Compound; Space group; System; observed; Theory; Remark; Result
CuCNS; P63mc; In substituting for Cu, 1 in 18; -; hybrid DFT (HSE06); -; substitution energy E_sub 1.04 eV
VNbO4; #12; (110) face, film 3.7 angstroms in thickness; -; SevenNet-l3i5 (machine-learned potential); -; surface energy per unit area 0.56 J m⁻²
BiSbSe2Te; #11; freestanding sheet, 1L; -; PET-MAD-S 1.6 (machine-learned potential); doubtful: it includes the strain energy of another functional's geometry; E_form -0.26 eV/atom
Ba5Nb4O15; P-3m1; V substituting for Nb (6-fold site), 1 in 4; undoped Ba5Nb4O15 (P-3m1): band gap = 3.78 eV (powder, diffuse reflectance); revM11; -; "calculated maximum gap around the Fermi energy 8.852 eV; calculated HOMO-LUMO energy gap ΔEHL 8.852 eV"
HfTi2O; #65; -; -; DFT-PBEsol; -; average volume per atom 14.2 Å³ per atom
MoCoP; Pnma; neutral P vacancy, 24-atom cell, from the pure elements; -; MACE-MPA-0 (machine-learned potential); -; ΔEf 3.22 eV
AlGeP; #156; (11-20) face, film 7.8 angstroms in thickness; -; HSEsol; -; ionization potential 5.46 eV
Ag3PSe4; P-43n; Mo substituting for P, 1 in 4; -; DFT-PBEsol; doubtful: the moment doesn't fit the electron count, so bands are partly filled on this k-mesh; "total spin magnetic moment of the cell 0.769 μB; largest atomic spin magnetic moment 0.342 μB"
Sr2Ni2S5O; Amm2; -; -; HSE12; -; calculated band gap Eg 0.00 eV
Ga3PAs2; #21; Sn_Ga defect (next to 2 As and 2 P), 16.7% Sn substitution; -; mTASK; -; "calculated maximum gap around the Fermi energy 1.282 eV; calculated HOMO-LUMO energy gap ΔEHL 0.000 eV"
Ba6ZnIn3Ge4; C2; -; -; DFT (LDA); -; electronic density of states near the Fermi level (within about 0.4 eV) 0.522 states/eV per atom
In2Al3As5; #8; -; -; DFT (r2SCAN); -; directionally averaged hole effective mass (harmonic mean) 0.210 mₑ
HfTaGe; I4/mmm; -; -; DFT-PBEsol; -; softest optical mode frequency at q = 0 (negative if unstable) 91.25 cm⁻¹
Zr5TaSb2; #15; P_Sb defect, site fraction 1/8; -; DFT-PBEsol; -; substitution energy E_sub -0.47 eV
ZnPVO5; C2/c; neutral Zn vacancy, 32-atom cell, from the pure elements; -; hybrid DFT (HSE06); -; ΔEf 2.47 eV
La4BiTe7; #115; neutral Va_La defect (next to 9 Te), supercell of 24 atoms; -; v2-sregTM; -; electronic density of states near the Fermi level (within about 0.4 eV) 0.392 states/eV per atom